Calculated properties

With MACE-MPA-0 (machine-learned potential), we obtain for rhombohedral NbRu3O8 (R-3) (uniaxial strain ∥ [1-100]: -3.6%, transverse dimensions constant) a strain energy Es of 17.56 meV per atom and a uniaxial stress (tension positive) of -15.56 GPa. With PBE, we obtain for trigonal HfTa2CN2 (P-3m1) a density of states N(E) averaged over approximately EF ± 0.2 eV of 0.347 states/eV per atom. With r2SCAN+rVV10, we obtain for Hf3ZrSe8 (C2/m) a calculated electronic band gap of 0.73 eV. Calculations on hexagonal Fe3N (P6_322) (+2% biaxial strain in (11-20), no Poisson relaxation) with PBEsol (remark: doubtful) yield a strain energy Es of 11.78 meV per atom. Calculations on tetragonal MoGaAs (I4mm) (-1.6% (110) biaxial strain) with LDA yield a V/N of 14.3 A^3/atom. With PBE, we obtain for cubic MgCdGa4O8 (F-43m) (remark: doubtful) a mh* (harmonic average over directions) of 3.552 m0. Calculations on Ga6P4SbAs (Cm) with HSE06@PBE yield a calculated minimum direct band gap of 1.528 eV. Calculations on tetragonal CoPd2Ni (P4/mmm) (-1.5% (110) biaxial strain) with MACE-MPA-0 (machine-learned potential) yield a strain energy Es of 6.325 meV per atom and a mean in-plane stress σ∥ (positive = tensile) of -5.134 GPa. With LDA, we obtain for Sn4As3 (R-3m) (remark: doubtful) a density of states N(E) averaged over approximately EF ± 0.2 eV of 0.354 states/eV per atom. Calculations on orthorhombic KBiHf2O6 (Pmm2) (uniaxial strain ∥ [010]: +3%, transverse dimensions constant) with SCAN yield a strain energy Es of 9.398 meV per atom and a uniaxial stress (tension positive) of 7.164 GPa. With r²SCAN, we obtain for orthorhombic Zn5Hg2SeTe6 (Imm2) a formation energy per atom of -0.48 eV atom⁻¹. Measurements on unstrained Nd2NiO4 (low-temperature tetragonal (LTT) Ruddlesden-Popper, P42/ncm) find an ordered moment of 3.2 μB (powder, for Nd, 1.5 K, earlier experiment). Calculations on tetragonal Nd2NiO4 (I4/mmm) (+2% (110) biaxial strain) with PBEsol yield a density of states N(E) averaged over approximately EF ± 0.2 eV of 1.884 states/eV per atom, a spin polarization near the Fermi level of 90.11 %, a highest spin moment of any atom of 2.688 Bohr magnetons, a strain energy Es of 9.950 meV per atom and a mean in-plane stress σ∥ (positive = tensile) of 6.023 GPa. With PBE, we obtain for a nanosheet of SnSe (under an in-plane biaxial strain of -2%) a mh* (harmonic average over directions) of 0.100 m0, a strain energy Es of 6.505 meV per atom and an average in-plane stress σ2D (+ tensile, − compressive) of -1.184 N/m. Calculations on orthorhombic Hf4CN3 (Cmmm) (+1% (100) biaxial strain) with PBEsol yield a density of states N(E) averaged over approximately EF ± 0.2 eV of 0.250 states/eV per atom, a strain energy Es of 4.083 meV per atom and a mean in-plane stress σ∥ (positive = tensile) of 5.547 GPa. With PBE+U, we obtain for GdCo4Al (P6/mmm) a formation energy per atom of -0.26 eV atom⁻¹. Calculations on trigonal InAl3B2N6 (P3m1) with PBE yield a theoretical density of 4.209 g/cm³, an average nearest-neighbor distance of 1.752 Å, a unit-cell parameter a of 3.025 Å, a unit-cell parameter c of 15.00 Å and an average In-site bond length (4 nearest neighbors) of 2.081 Å. Calculations on Ru6PtNi (P-6m2) with BLYP yield a calculated electronic band gap of 0.00 eV. Calculations on spinel Sn3N4 with PBEsol yield a V/N of 13.2 A^3/atom. Calculations on monoclinic CoBi2FeO6 (C2/m) with PBEsol yield a V/N of 11.1 A^3/atom. Calculations on orthorhombic BaZrTe3 (Pnma) with rVV10 (remark: doubtful: it includes the strain energy of another functional's geometry) yield a formation energy per atom of -1.22 eV atom⁻¹. With PBE, we obtain for a nanosheet of VPt2S6 (cell parameters taken from VPt2Se6) a density of states N(E) averaged over approximately EF ± 0.2 eV of 0.447 states/eV per atom, a spin polarization near the Fermi level of 98.92 % and a highest spin moment of any atom of 1.087 Bohr magnetons. Calculations on tetragonal Hf2VRh (I4_1/amd) with MACE-MPA-0 (machine-learned potential) yield an arithmetic mean of the Voigt and Reuss shear moduli of 55.64 GPa, a Young's modulus (Voigt–Reuss–Hill average) of 146.6 GPa, a highest zone-center phonon frequency of the computed cell of 185.8 cm⁻¹, an energy relative to the P4/mmm ordering with 33% unlike pairs of 3.133 meV per atom, a Voigt-Reuss-Hill Poisson ratio ν_VRH of 0.317 and an isotropic aggregate VP of 4.155 km s⁻¹. With PET-OMAD-S+D3(BJ) (machine-learned potential), we obtain for monoclinic HfSi7C8 (Pm) a V/N of 10.8 A^3/atom. With PBE, we obtain for trigonal Pd6SiGe2 (P3) (+2.4% (0001) biaxial strain) a density of states N(E) averaged over approximately EF ± 0.2 eV of 0.225 states/eV per atom and a mean in-plane stress σ∥ (positive = tensile) of 1.615 GPa. With PBE+SOC, we obtain for rhombohedral AgLi3Se2 (R-3m) a calculated electronic band gap of 1.39 eV. With rev-vdW-DF2, we obtain for WMoTe4 (P-6m2) (-1.5% biaxial strain in the (0001) plane) a V/N of 25.1 A^3/atom. As measured, AgInS2 (R-3m) has a volume of 19.76 Å³/atom (diffraction). Calculations on trigonal AgInS2 (P3m1) with RPBE yield a V/N of 27.0 A^3/atom. With PBEsol, we obtain for Mn2OS (P-4m2) a highest spin moment of any atom of 3.738 Bohr magnetons. With PBEsol, we obtain for tetragonal SrCoNO2 (P4/mmm) (+0.8% strain applied along the [110] axis) (remark: doubtful) a spin polarization near the Fermi level of -38.62 % and a highest spin moment of any atom of 0.378 Bohr magnetons. With PBE, we obtain for rhombohedral K2TaNbO6 (R3m) (-0.75% (0001) biaxial strain) (remark: doubtful) a mh* (harmonic average over directions) of 1.453 m0. Calculations on trigonal AgSbSeTe (P3m1) with SevenNet-l3i5 (machine-learned potential) yield a bulk elastic modulus of 54 GPa. With PW91, we obtain for trigonal LaYO3 (P3m1) (remark: without LO-TO splitting) an ω_max(Γ) of 489 cm⁻¹.